At the r²SCAN+rVV10 level, KPu₂SnBr₈ in P2/m shows a calculated band gap of 0.00 eV.

According to r²SCAN+rVV10, C₂₂H₁₆N₂O in P1 has a calculated band gap of 2.71 eV.

According to DFT-r2SCAN, LaAl₂ in P6₃/mmc has a calculated band gap of 0.00 eV. Experiment gives LaAl2 (Fd-3m) a band gap of 0 eV (a metal, no gap).

According to DFT-r2SCAN, La₂PdPtAl₂ in Pmc2₁ has a calculated band gap of 0.00 eV.

According to DFT-r2SCAN, BaPd₃F₉ in C222₁ has a calculated band gap of 0.37 eV.

At the DFT-HSE06 level, BaEu₂I₆ in P3̄1m shows a calculated band gap of 3.40 eV.

According to DFT-HSE06, PuPS₄ in P1̄ has a calculated band gap of 2.71 eV.

According to DFT-HSE06, Y₄Mn₅ZrO₁₅ in P1 has a calculated band gap of 1.41 eV.

At the DFT-HSE06 level, Fr2PdF5 in P4/mmm shows a calculated band gap of 2.98 eV.

At the DFT-HSE06 level, Fr₄I₃Cl in Cmmm shows a calculated band gap of 4.50 eV.

According to DFT-HSE06, Eu₄LuSn₃S₁₂ in Pmc2₁ has a calculated band gap of 0.00 eV.

At the DFT-HSE06 level, RbBF4 in Pnma shows a calculated band gap of 10.33 eV.

According to DFT-HSE06, Na₃Dy₂YTe₆ in C2/m (remark: 4f levels left out) has a calculated band gap of 1.79 eV.

According to DFT-r2SCAN, Cs₂In₄O₇ in P3̄1m has a calculated band gap of 2.12 eV.

According to DFT-HSE06, Ba₄GeI₄ in C2/m has a calculated band gap of 0.76 eV.

At the DFT-HSE06 level, Ca₅Ta₄O₁₅ in P3̄m1 shows a calculated band gap of 4.54 eV.

According to DFT-HSE06, YTeO4F in C2/m has a calculated band gap of 4.83 eV.

At the DFT-HSE06 level, GaCr₃Te₆ in P3m1 shows a calculated band gap of 0.00 eV.

According to DFT-HSE06, LiCuNpTe₃ in Pmma has a calculated band gap of 0.63 eV.

According to DFT-HSE06, LiEu(SO4)2 in P-4n2 has a calculated band gap of 2.81 eV.

According to r²SCAN+U, TlFeF₆ in P3̄1c has a calculated band gap of 3.25 eV.

According to r²SCAN+rVV10, C₁₇H₁₅NO₄ in P1̄ has a calculated band gap of 2.42 eV.

At the DFT-r2SCAN level, Fe6IrPt5 in Immm shows a calculated band gap of 0.00 eV.

At the DFT-HSE06 level, Rb₂SrPbF₆ in Fm3̄m shows a calculated band gap of 5.86 eV.

According to DFT-r2SCAN, KAgZrSeS₂ in P2₁/m has a calculated band gap of 0.61 eV.

At the DFT-HSE06 level, ZnBeS₂ in R3m shows a calculated band gap of 3.89 eV.

At the DFT-HSE06 level, Cs₂CeGe₃O₉ in P6₃/m shows a calculated band gap of 4.31 eV.

According to DFT-HSE06, RbCdP in P6₃/mmc has a calculated band gap of 1.01 eV.

At the DFT-r2SCAN level, GdRh3B2 in P6/mmm shows a calculated band gap of 0.00 eV.

At the DFT-HSE06 level, SrGaSnH in P3m1 shows a calculated band gap of 0.90 eV.

According to DFT-r2SCAN, MgCu₂Si₂ in I4/mmm has a calculated band gap of 0.00 eV.

At the DFT-HSE06 level, CoBO₃ in R3̄c shows a calculated band gap of 3.25 eV.